Simulation summary

* PdNiAu₂Sn₄ (P3̄m1), biaxially strained by +1.2% in the (0001) plane: DFT (PBEsol) atomic volume 20.3 A^3/atom
* lanthanum (Fm3̄m), pressurized to 8 GPa: rSCAN atomic volume 28.8 A^3/atom [expt.: La (P63/mmc) at ambient pressure: volume = 37.42 Å³/atom (diffraction)]
* Ga5YN6 (P3m1): PET-OMAD-S+D3(BJ) (machine-learned potential) atomic volume 12.1 A^3/atom
* L1₁-ordered PtCu: rVV10 atomic volume 14.3 A^3/atom
* AuCuO (Cmme): DFT (PBEsol) atomic volume 14.8 A^3/atom
* YAl₃O₆ (C2/m), biaxially strained by -0.75% in the (001) plane: DFT (PBE) atomic volume 11.6 A^3/atom
* Ca2ZrSnO6 (Fm-3m): MACE-MPA-0 (machine-learned potential) atomic volume 13.9 A^3/atom
* platinum disulfide (P3̄m1): optB88-vdW (remark: doubtful: it relaxed to a cell whose proportions differ from the given one's by over 8%) atomic volume 18.9 A^3/atom [expt.: volume = 18.26 Å³/atom (diffraction)]